First-principles data

InBP2 (R3m, #160), (11-20) surface plane, 3.6 Å film by r2SCAN+SOC -> theoretical smallest direct gap 1.441 eV
rutile-type SiO2, (100) surface plane, 10.5 Å film by HSE06@PBE -> theoretical smallest direct gap 6.686 eV; vs experiment: bulk SiO2 (P42/mnm): optical gap = 8.75 eV (single crystal, 290 K, optical absorption threshold)